Simulation summary

Crystal & Space group & System & Functional & Remark & Result & observed \\
\hline
Sr5MgN2Sb2 & I4/mmm & - & r²SCAN & - & heat of formation -1.07 eV atom⁻¹ & - \\
HfSeH2 & Pmn2_1 & uniaxial strain ε = +2% along [100] & GGA-PBEsol & - & electronic density of states near the Fermi level (within about 0.2 eV) 0.010 states/eV per atom; strain-induced change in total energy 3.040 meV per atom; tension-positive uniaxial stress 4.134 GPa & - \\
ZrBa2Li2Se5 & C2/m & - & BEEF-vdW & - & hole effective mass (harmonic mean over directions) 0.550 m₀ & - \\
CuMgBa & P4/nmm & - & HISS & - & calculated band gap E_g 0.00 eV & - \\
B1 TiC & - & uniaxial strain ε = +1.5% along [001] & PBEsol+DMFT & - & calculated band gap E_g 0.00 eV & - \\
1T-PtS2 & P-3m1 & - & optB88-vdW & without LO-TO splitting & maximum zone-center phonon frequency (no LO-TO splitting) 330 cm^-1 & PtS2 (P-3m1): highest zone-centre phonon 343 cm⁻¹ (film, Raman) \\
Pd2Zr & Fmmm & - & HISS & - & calculated band gap E_g 0.00 eV & - \\
Rb4Se3S & P3m1 & - & r²SCAN & - & average electron effective mass 0.63 m₀ & - \\
Pb2HfGeO8 & Cmm2 & lattice fixed to that of HfSn2GeO8 & r²SCAN & - & static k value 21.0 & - \\
TaCs3O2S2 & Imm2 & pressurized to 0.5 GPa & GGA-PBEsol & - & min. optical phonon freq. at Γ (imag. as negative) -48.48 cm^-1; mean electronic dielectric constant ε_∞ 3.210; long-wavelength index of refraction (isotropic average) 1.792 & - \\
fcc Ag & - & uniaxial strain ε = +1.6% along [111] & r²SCAN & - & electronic density of states near the Fermi level (within about 0.2 eV) 0.258 states/eV per atom; average v_F 14.69 10⁵ m/s; unscreened plasma energy averaged over polarisation directions 9.300 eV; unscreened plasma energy in the basal plane 9.327 eV; c-axis Drude plasma frequency 9.248 eV; ⟨ρλ⟩ (orientational average) 8.550 10⁻¹⁶ Ω m² & unstrained Ag (Fm-3m): plasma energy 9.2 eV (optical constants), plasma energy 9.01 eV (Drude fit by eye to infrared optical constants), plasma energy 9 eV \\
SrNa2SiO4 & I-42m & - & SevenNet-l3i5 (machine-learned potential) & - & min. optical phonon freq. at Γ (imag. as negative) 67.51 cm^-1 & - \\
NiMoSi2 & Cm & - & GGA-PBEsol & - & cell volume per atom 12.7 Å³/atom & - \\
ZrLiRbF6 & P312 & - & HSE & - & min. optical phonon freq. at Γ (imag. as negative) 59.82 cm^-1 & - \\
CsRb2KH4 & P4/mmm & -3% biaxial strain in the (001) plane & r²SCAN & without LO-TO splitting & maximum zone-center phonon frequency (no LO-TO splitting) 720 cm^-1 & - \\
La2GeMoO8 & I-4 & (001)-plane biaxial strain: +2.4% & r²SCAN & without LO-TO splitting & maximum zone-center phonon frequency (no LO-TO splitting) 889 cm^-1 & - \\
ZrZn2N2 & P-3m1 & lattice fixed to that of Mg2ZrN2 & HSE & without LO-TO splitting & maximum zone-center phonon frequency (no LO-TO splitting) 559 cm^-1 & - \\
PdZrTiHf & P4mm & - & AM05+SOC & - & electronic density of states near the Fermi level (within about 0.2 eV) 0.948 states/eV per atom; average v_F 2.922 10⁵ m/s & - \\
rock-salt SnTe & Fm-3m & (111)-plane biaxial strain: -1% & PBEsol+SOC & - & strain-induced change in total energy 1.327 meV per atom; avg. in-plane stress (+ = tension) -0.690 GPa & - \\
Al2Ni3PdTi2 & P-4m2 & - & SCAN+rVV10 & - & calculated band gap E_g 0.00 eV & - \\
Sn2Co & Fm-3m & - & r²SCAN & - & a 6.145 Å; mass density 8.484 g/cm3; mean distance to the closest neighbouring atom 2.661 Å; mean nearest-neighbour (NN) distance of tin for a coordination number of 4 2.661 Å & - \\
Zn2Si & Fm-3m & - & r²SCAN & - & heat of formation 0.11 eV atom⁻¹ & - \\
InGa2AlP4 & I-4 & - & DFT-LDA & - & calculated smallest valence-to-conduction band gap at the same k-point 1.597 eV & - \\
ZrSn2S4Se2 & Cm & +0.75% biaxial strain in the (010) plane & rVV10 & without LO-TO splitting & maximum zone-center phonon frequency (no LO-TO splitting) 307 cm^-1 & - \\
Al2BP2As & P3m1 & (0001)-plane biaxial strain: +1% & GGA-PBEsol & - & strain-induced change in total energy 2.155 meV per atom; avg. in-plane stress (+ = tension) 1.894 GPa & - \\
Ba4Cl3FAt4 & I-42m & - & rVV10 & - & bulk elastic modulus 29 GPa & - \\
Cd2Zn3S2Se3 & R3m & -2% biaxial strain in the (11-20) plane & AM05 & - & calculated band gap E_g 0.75 eV & - \\
Ga4In2As3Sb3 & P3m1 & - & HSE & - & calculated smallest valence-to-conduction band gap at the same k-point 0.162 eV & - \\
Ga4MgP4S & R3m & lattice fixed to that of CdGa4P4S & r²SCAN & - & static k value 10.7 & - \\
Heusler alloy Ru2TiGe & - & [110], [001] shear strain component = +1.8% & PET-MAD-S 1.6 (machine-learned potential) & - & strain-induced change in total energy 1.471 meV per atom; τ_shear 1.857 GPa & - \\
Ru3Nb & P6_3/mmc & - & MS0 & - & electronic density of states near the Fermi level (within about 0.2 eV) 1.350 states/eV per atom & - \\
CdSrO2 & R-3m & - & GGA-PBEsol & without LO-TO splitting & maximum zone-center phonon frequency (no LO-TO splitting) 430 cm^-1 & - \\